Simulation summary

Compound  Space group  Method  Bulk modulus [GPa]  observed
trigonal RbK2Nb3O9  P3m1  PBEsol  122  -
IrCo3Ni2  P3m1  PBEsol  248  -
In4TeS3  Pm  r2SCAN  23  -
orthorhombic BaGa4O7  Pmn2_1  MACE-MPA-0 (machine-learned potential)  26  -
cubic PdSeS  P2_13  MACE-MPA-0 (machine-learned potential)  69  -
monoclinic Ga5PAs2Sb2  Cm  MACE-MPA-0 (machine-learned potential)  57  -
monoclinic Sr2Zr3O8  C2/m  PBEsol  114  -
tetragonal CuAuIn4  I422  PET-MAD-S 1.6 (machine-learned potential)  61  -
triclinic SnGeSe2S2  P1  SevenNet-l3i5+D3(BJ) (machine-learned potential)  13  -
Ti2V4MoWSi4  Cm  PET-OMAD-S (machine-learned potential)  175  -
orthorhombic K4IBrCl2F4  Amm2  PET-MAD-S 1.6 (machine-learned potential)  23  -
Sc3Rh4Cu  R-3m  PBEsol  163  -
orthorhombic CdNb2O6  Amm2  PET-OMAD-S+D3(BJ) (machine-learned potential)  56  -
hexagonal Ta3TiCu3  P-6m2  PBEsol  188  -
rhombohedral Zn2TaNb3N8  R-3m  PBEsol  216  -
scheelite-type USiO4  -  MACE-MPA-0 (machine-learned potential)  201  USiO4 (I41/amd): bulk modulus = 181 GPa (powder, high-pressure equation of state)